Computed values

[optB88-vdW] Si2CSn [Fmm2], biaxially strained by +1.2% in the (001) plane: mean atomic volume = 20 Å3/atom
[r²SCAN] ZnTe [P6_422], biaxially strained by -1.2% in the (11-20) plane: mean atomic volume = 26 Å3/atom [experimental value: unstrained ZnTe (F-43m): volume = 28.08 Å³/atom (diffraction)]
[r²SCAN] Ta5Sn [Cmmm]: mean atomic volume = 18 Å3/atom
[GGA-PBEsol] Rb4RhO4 [C2/m]: mean atomic volume = 21 Å3/atom
[HSE] FeSi-type RuSi, +1% axial strain in the [110] direction: mean atomic volume = 13 Å3/atom
[OFR2] Y2SbO2 [I4/mmm]: mean atomic volume = 19 Å3/atom
[r²SCAN] low-pressure Mg3BN3, biaxially strained by -3% in the (0001) plane: mean atomic volume = 12 Å3/atom [experimental value: unstrained Mg3BN3 (P63/mmc): volume = 12.46 Å³/atom (diffraction)]
[GGA-PBEsol] Ti5Mo3 [P4/mmm]: mean atomic volume = 16 Å3/atom
[GGA-PBEsol] Li3Tl2Br5 [C2/m], -0.5% biaxial strain in the (001) plane: mean atomic volume = 26 Å3/atom
[HSE] Sr2YAgSe4 [P2/m]: mean atomic volume = 27 Å3/atom
[HSE] kiddcreekite (Cu6SnWS8): mean atomic volume = 20 Å3/atom
[r2SCAN+rVV10] MgNi3S4 [P-43m]: mean atomic volume = 17 Å3/atom